Calculated properties

Formula  Space group  measured  Functional  Volume per atom [A^3/atom]
KH2ClF6  P-1  -  HSE06 hybrid DFT  15.4
K3SbSe3S  Cc  -  r²SCAN+rVV10  30.7
calcite-type zinc carbonate  -  volume = 9.39 Å³/atom (diffraction)  HSE06 hybrid DFT  9.5
AlSnAsO6  P312  -  r2SCAN meta-GGA  9.8
orthorhombic Li2TiS3  Fddd, orthorhombic  -  r²SCAN+rVV10  16.1
anti-Ruddlesden-Popper Ca4Sb2O  I4/mmm  volume = 25.53 Å³/atom (diffraction)  r2SCAN meta-GGA  25.5
tetragonal KMgSb  P4/nmm, tetragonal  volume = 31.65 Å³/atom (diffraction)  r²SCAN+rVV10  31.4
β-gallium(II) sulfide  P6_3/mmc, hexagonal  volume = 21.57 Å³/atom (diffraction)  HSE06 hybrid DFT  24.2
monoclinic YNb3S6  Cm, monoclinic  -  r2SCAN meta-GGA  20.0
GeAsSe  C2/m  GeAsSe (Pnna): volume = 24.94 Å³/atom (diffraction)  r²SCAN+rVV10  28.2
cubic PtCu3H  Pm-3m, cubic  -  r2SCAN meta-GGA  10.4
cubic NbMo  Pm-3m, cubic  -  r2SCAN meta-GGA  16.7
tetragonal LuCd2Sn  P4/mmm, tetragonal  -  r²SCAN+rVV10  22.4
bastnäsite-(Y) (yttrium carbonate fluoride)  -  -  r2SCAN meta-GGA  10.5
rhombohedral Sr2Re2O3N3  R-3m, rhombohedral  -  r2SCAN meta-GGA  12.2
NaAcPo2  I41/amd  -  HSE06 hybrid DFT  39.6